[HSE06@PBE] La2O2Se [#164]: calculated band gap = 3.65 eV
[GFN1-xTB (tight binding)] BN [#194], relaxed from the NiAs structure type: volume per atom = 5.6 A^3/atom [observed: BN (F-43m): volume = 5.91 Å³/atom (diffraction)]
[r2SCAN] Mo2VS4Se2, two-dimensional structure (remark: doubtful): electron work function = 5.59 eV
[r2SCAN] Sn2Si2CGe3 [#35]: DOS near EF (about ±0.4 eV) = 0.032 states/eV per atom
[PET-OMAD-S (machine-learned potential)] ZrTiSiGe [Pm]: lowest zone-centre optic mode frequency (negative when imaginary) = 103.2 cm^-1
[r2SCAN] Ru2Rh3CoAl6 [Pmmm], -3% uniaxial strain along [001]: calculated band gap = 0.00 eV
[LDA] In2AlAs3 [#119]: hole effective mass (harmonic mean over directions) = 0.062 mₑ
[WC] Pt3CoGeSi3 [#6] (remark: doubtful: it includes the strain energy of another functional's geometry): enthalpy of formation = -0.63 eV/atom
[PBE] SnBiSbTe4, two-dimensional structure, uniaxial strain of +1% in the sheet plane, transverse to the shortest primitive vector: average nearest-neighbor distance ⟨dNN⟩ = 3.107 Å, vertical distance between the top and bottom atoms = 11.18 Å, shortest Bi–neighbor distance in the first coordination shell = 3.076 Å, longest center-to-vertex distance in the Bi coordination polyhedron = 3.297 Å, in-plane strain perpendicular to the loading direction = -0.221 %
[r2SCAN] AlBN2 [#160], ε_biax = -2% in the (0001) plane (remark: doubtful): hole effective mass (harmonic mean over directions) = 0.705 mₑ
[EAM (force field)] Ni [Im-3m]: volume per atom = 10.6 A^3/atom [observed: Ni (Fm-3m): volume = 10.94 Å³/atom (diffraction)]
[PBE] Ba2Ir2N3F3 [#42]: volume per atom = 19.9 A^3/atom
[PBE] LiCo6N4 [P-6m2]: theoretical density = 7.404 g/cm³, average nearest-neighbor distance ⟨dNN⟩ = 2.023 Å, a-axis lattice constant = 6.037 Å, cell length c = 2.961 Å, average distance from the N site to its first coordination shell = 2.077 Å
[PET-OMat-S (machine-learned potential)] In3PAs2 [#156], uniaxial strain ε = +2% along [0001] (remark: without LO-TO splitting): highest-frequency Γ mode without LO–TO splitting = 282 cm^-1
[PBE] Pb2HfSnO6 [P4/mmm]: calculated band gap = 2.40 eV
[SCAN] CdSn3O4 [Cm]: calculated minimum direct energy gap = 1.155 eV
[r2SCAN] SnSiGe2O8 [#2], ε_biax = +1% in the (001) plane: a-axis lattice constant = 4.506 Å, cell length b = 5.346 Å, cell length c = 5.276 Å, theoretical density = 5.982 g/cm³, average nearest-neighbor distance ⟨dNN⟩ = 1.848 Å, shortest Si–neighbor distance in the first coordination shell = 1.792 Å
[PBE+D3(BJ)] WMoO4 [#187]: volume per atom = 11.5 A^3/atom
[PET-OMat-S (machine-learned potential)] Co6ZrVGe5 [#187]: volume per atom = 13.1 A^3/atom
[PBE] Mg2C2O3Se3 [C2]: average distance from the Se site to its first coordination shell = 1.945 Å
[r2SCAN] Ni6GeSi [#123], ε_biax = -3.6% in the (001) plane (remark: doubtful): DOS near EF (about ±0.2 eV) = 0.399 states/eV per atom
[PBE] ZrSiO4 [P21]: theoretical density = 2.884 g/cm³, average nearest-neighbor distance ⟨dNN⟩ = 1.759 Å, a-axis lattice constant = 5.990 Å, cell length b = 4.251 Å, cell length c = 8.289 Å, lattice angle β of the conventional cell = 90.02 deg [observed: ZrSiO4 (zircon, I41/amd): density = 4.65 g/cm³ (specific gravity)]
[PBEsol] columbite-type SnO2: total energy with respect to the rutile-type structure = 14.21 meV/atom
[PET-OMat-S (machine-learned potential)] Li8NbO6 [#148]: lowest zone-centre optic mode frequency (negative when imaginary) = 162.8 cm^-1